Computed values

ordered Mg0.5Zn0.5S [I-42d]; hybrid DFT (HSE06); calculated band gap: 3.88 eV
BaSrScGaO5 [C2]; DD-RSH-CAM with spin-orbit coupling; calculated band gap: 5.95 eV
Cu3As [Pmmn]; DFT (r2SCAN); magnetic moment: 0.00 μB/atom
Hf2InP [P63/mmc], (10-10) surface; DFT (r2SCAN); work function: 3.94 eV
Tl4SiS4 (010) surface [Cc]; DFT (r2SCAN); surface energy: 0.16 J/m2
ZnCoAl4O8 [F-43m]; r²SCAN+U; formation energy: -2.91 eV/atom
LiMgCoB6 [Pmma]; linear response in PBEsol; electron-phonon coupling λ: 0.50
cubic perovskite PbMoO3 [Pm-3m]; DFT (r2SCAN); formation energy: -1.71 eV/atom
VMoO5 [P4/n]; r²SCAN+U; density: 4.01 g/cm³; energy above competing phases: 19 meV/atom
Ba3Sn2O6 [R3c]; hybrid DFT (HSE06); calculated band gap: 3.29 eV
HgSe4 [P3_121], temperature: 300; r²SCAN+rVV10; lattice thermal conductivity along c at 300 K by the Boltzmann equation in r2SCAN: 0.86 W/(m K)
ScAlTeO6 [P312], (0001) surface; DFT (r2SCAN); surface energy: 1.50 J/m2
K2Ba4Sn7Sb2O24 [P-1], temperature: 300; Boltzmann equation in the hybrid HSE06; mean lattice thermal conductivity at 300 K by the Boltzmann equation in HSE06: 3.29 W/(m K); lattice thermal conductivity in its worst direction at 300 K by the Boltzmann equation in HSE06: 1.53 W/(m K); ratio of the best direction's lattice thermal conductivity to the worst's at 300 K by the Boltzmann equation in HSE06: 3.32; mean width of the phonons, as a share of their frequency, at 300 K by the Boltzmann equation in HSE06: 2.02 %; share of the lattice thermal conductivity that is tunnelling between modes at 300 K by the Boltzmann equation in HSE06: 10.20 %
FePt2SbO8 [Imm2]; Boltzmann equation in the hybrid HSE06; share of the lattice thermal conductivity that is tunnelling between modes at 300 K by the Boltzmann equation in HSE06: 0.74 %; mean width of the phonons, as a share of their frequency, at 300 K by the Boltzmann equation in HSE06: 0.60 %
MgCu4As2 [P4_2/mnm]; DFT (r2SCAN); spin polarisation of the current, negative for the minority spin: 0.00 %; lowest plasma frequency of any direction: 2.54 eV; highest plasma frequency of any direction: 4.13 eV; resistivity times mean free path: 30.9 10⁻¹⁶ Ω m²; resistivity times mean free path, along the best axis: 18.4 10⁻¹⁶ Ω m²; resistivity times mean free path, along the worst axis: 47.0 10⁻¹⁶ Ω m²
CsCu3Se3 [P63/mcm]; r²SCAN+rVV10, from the optical spectrum; plasma energy of the free electrons: 3.41 eV
GaAlSi2Se2 [P-3m1]; r²SCAN+D4; formation energy: -0.51 eV/atom
Sc4Mo5C9 [C2/m]; DFT (r2SCAN); volume: 11.0 Å³/atom
Be9O6N2 [P6_3/mmc]; a fit to the RPA's screening (on r²SCAN's bands); inverse range of the screening: 1.50 Å⁻¹
rocksaline MgMoN2; hybrid DFT (HSE06); volume: 9.5 Å³/atom [measured: volume 9.68 Å³/atom (298 K, diffraction)]
Ni2ZnIn [Fm-3m]; DFT (r2SCAN); magnetic moment: 0.00 μB/atom
RuSiSe [Pmn21], (100) surface; DFT (r2SCAN); surface energy: 1.20 J/m2
KCuO [Cmcm], temperature: 600, bands: hse06, doping: 21; Boltzmann transport with scattering in proportion to the density of states (r²SCAN's bands fitted to HSE06's, with spin-orbit coupling); Seebeck coefficient with 10²¹ electrons per cm³ at 600 K, with scattering in proportion to the density of states: -100 μV/K; Seebeck coefficient with 10²¹ holes per cm³ at 600 K, with scattering in proportion to the density of states: 183 μV/K
Hf4CN3 [P-3m1]; DFT (r2SCAN); volume: 12.1 Å³/atom
MnAlSi [I4mm]; hybrid DFT (HSE06); calculated least direct gap: 2.32 eV
Y2MnTe7 [Cmcm]; r²SCAN+rVV10; formation energy: -0.97 eV/atom
LiMg2TaN3F [Amm2]; DFT (r2SCAN); static dielectric constant: 43.6
ordered Na0.5Li0.5Si [C2/c]; hybrid DFT (HSE06); calculated least direct gap: 1.12 eV
Na2Au2Zn [I4/mmm]; DFT (PBEsol); formation energy: -0.02 eV/atom
Ba5Sb3 [P6_3/mcm]; Meep, on r²SCAN with the gap of HSE06; wire-grid extinction ratio at 365 nm: 22.7 dB; wire-grid transmittance at 365 nm: 66 %
GaSe [Pnnm]; r²SCAN+rVV10; density: 5.20 g/cm³; energy above competing phases: 103 meV/atom; cohesive energy: 3.44 eV/atom [measured: GaSe (phase not stated): density 5.03 g/cm³ (298 K)]
BN [P6_3/mmc], temperature: 300, bands: hse06, carriers: holes, doping: 19; phonons at Γ and the response to a field (r²SCAN); static permittivity, as AMSET was given it: 5.0; polar phonon's effective energy: 137 meV